DFT results

Compound	Space group	Case	Method	Remark	Work function [eV]	experiment
(0001) beta-tritin tetranitride surface	-	t_film = 5.2 Å	rev-vdW-DF2	-	5.88	-
(1 0 0) IrCoGeSi surface	P21	t_film = 18.4 Å	optB88-vdW	-	4.55	-
Cu2As	P4/nmm	(100) surface, 3.7 Å film	PBEsol	-	4.97	-
W2MoSi6	C222	(001) surface, 6.6 Å film	vdW-DF	-	4.21	-
(11-20) TiMoN2 surface	P63/mmc	t_film = 4.3 Å	r²SCAN	-	3.65	-
(1 0 0) Sc3RuC4 surface	Immm	t_film = 4.9 Å	PBEsol	-	3.62	-
tin(II) oxide (SnO)	-	As_O in a sheet, doped with 25% arsenic	PBEsol	doubtful	3.82	-
(0001) hexagonal chromium disilicide surface	-	t_film = 12.6 Å	PBEsol	doubtful	4.29	CrSi2 (P6222): work function 3.9 eV (approximate mid-value of reported values)
(1 0 1) SrCo2As2 surface	I4/mmm	t_film = 7.5 Å	PBE	-	3.99	-
(0 0 1) Ir2Al9 surface	P21/c	t_film = 4.4 Å	PBE	-	4.41	-
(0 0 1) ReSTe surface	F-43m	t_film = 5.1 Å	RPBE	-	4.63	-
(1 0 0) AgCuIn4 surface	I422	t_film = 6.8 Å	PBEsol	-	4.20	-
SrAlGe	-	(11-20)-cut slab, thickness ≈ 11 Å, indices referred to the ordered cell, Zn substituted for the outermost Al	PBEsol	-	3.31	-
ZrCuInBi	P4/nmm	(100) surface, 6.3 Å film	WC	-	4.08	-
ScCd3	P63/mmc	(0001) surface, 4.8 Å film	PBEsol	-	4.12	-
TaS2	R-3m	sheet, 2 layers	rev-vdW-DF2	-	5.28	TaS2 (P63/mmc): work function 5.6 eV